Q: What does r2SCAN give for Hf3P (I-4, tetragonal)?
A: The mean atomic volume is 19.0 A^3/atom.

Task: estimate the r2SCAN result for Li2SmAu3 (P6_3/mmc, hexagonal) (remark: 4f moments left out).
Answer: magnetic moment per atom 0.00 Bohr magnetons per atom

Q: What does r2SCAN give for the (210) surface of half-Heusler TiPdSn (F-43m)?
A: The surface energy σ is 1.72 J m⁻².

Q: What does r2SCAN give for ScV2Al20 (Fd-3m, cubic)?
A: The calculated density is 3.10 g/cc, the energy above the lowest-energy combination of other phases is 17 meV atom⁻¹, the crystal binding energy relative to isolated atoms is 3.89 eV per atom and the density of states at the Fermi energy is 0.33 per eV per atom.

Q: What does r2SCAN (on a learned potential's structures, which DFT didn't relax again where its forces were small, with any size correction from that potential's own relaxations) give for SrZn2O3 (Immm, orthorhombic)?
A: The hydrogen interstitial migration energy for three-dimensional diffusion is 1.033 eV.

Q: What does r2SCAN+rVV10 give for BiIn3S6 (P21/m)?
A: The mean atomic volume is 23.1 A^3/atom.

Task: estimate the r2SCAN result for a neutral Bi vacancy in LiBiBr4 (C2/m, monoclinic) (Bi-rich conditions).
Answer: E_f 4.07 eV

Task: estimate the r2SCAN+rVV10 result for VSe5 (P-1, triclinic).
Answer: mean atomic volume 23.3 A^3/atom

Q: What does r2SCAN+U give for Mn24BrF47 (P1, triclinic)?
A: The calculated band gap including spin-orbit coupling is 3.63 eV.

As measured, ZrS3 (P21/m) has a density of 3.66 g/cm³ (monoclinic, 298 K).
Q: What does vdW-DF3-opt2 give for ZrS3 (P21/m)?
A: The calculated density is 3.78 g/cc and the energy above the lowest-energy combination of other phases is -108 meV atom⁻¹.

Task: estimate the r2SCAN result for the NaGd2CuS4(001) surface (Cmcm, orthorhombic).
Answer: surface energy σ 0.52 J m⁻²

Q: What does r2SCAN give for Th2Re2Si2C (C2/m, monoclinic)?
A: The calculated bandgap is 0.00 eV.

In experiments on BiNbO4 (P-1), the band gap is 3.36 eV (powder, diffuse reflectance).
Task: estimate the HSE06 result for BiNbO4 (P-1).
Answer: calculated bandgap 3.97 eV

Task: estimate the r2SCAN result for the (301) surface of ScPtSi2 (Pnma).
Answer: surface energy σ 1.58 J m⁻²

Q: What does r2SCAN give for Sr4MnPdO8 (Cmmm, orthorhombic)?
A: The elongation of the Wulff shape is 1.01, the equilibrium morphology flatness is 1.44, the area fraction of the dominant facet family in the Wulff shape is 44 %, the area-averaged γ of the equilibrium crystal shape (ECS) is 0.939 J m⁻², the formation energy of a 5-nanometer particle is -2.288 eV per atom and the degree of sphericity of the equilibrium crystal habit is 0.85.

Task: estimate the r2SCAN result for the V2Cr3Si3(231) surface (Ibam, orthorhombic).
Answer: surface energy σ 2.14 J m⁻²

Q: What does r2SCAN+rVV10 give for the Sb2OF8(102) surface (P2/c, monoclinic) (remark: may be polar)?
A: The surface energy σ is 0.36 J m⁻².

Q: What does r2SCAN give for the MgPd5Hg2(101) surface (I4/mmm, tetragonal)?
A: The DFT-r2SCAN adsorption energy of atomic hydrogen is -0.62 eV, the DFT-r2SCAN adsorption energy of atomic oxygen is 0.80 eV and the difference in adsorption energies (H minus O) at the r²SCAN level is -1.42 eV.

Task: estimate the HSE06 result for bismuth copper oxyselenide (P4/nmm, tetragonal).
Answer: calculated direct gap E_g^dir 1.24 eV

Q: What does r2SCAN give for Ba24Sr7PbO32 (R3m)?
A: The E_f is -2.73 eV per atom.

Task: estimate the r2SCAN+rVV10 result for the B interstitial in Ge2SbTe4 (C2/m, monoclinic).
Answer: single-atom boron binding energy in the host -0.66 eV, V(host + one B atom) − V(host) 46.1 Å³ and net cell magnetic moment change ΔM for one added B atom 0.00 Bohr magnetons

Q: What does the study of adsorption in BEEF-vdW (on RPBE's structures) give for the Zr8C4N3(20-1) surface (C2/m, monoclinic)?
A: The BEEF-vdW error estimate for E_ads(H) is 0.14 eV.

Task: estimate the the study of a defect (r2SCAN+rVV10, against HSE06's band edges) result for the F interstitial in ordered Sn0.125Ge0.875Te (R3m, rhombohedral).
Answer: E_form (mid-gap Fermi level, growth conditions favoring the defect) 0.90 eV and formation energy of the interstitial with the Fermi level at midgap, referenced to the pure element -2.55 eV

Task: estimate the r2SCAN result for ordered Sr0.5Ca0.5O (P4/mmm, tetragonal).
Answer: mean atomic volume 15.6 A^3/atom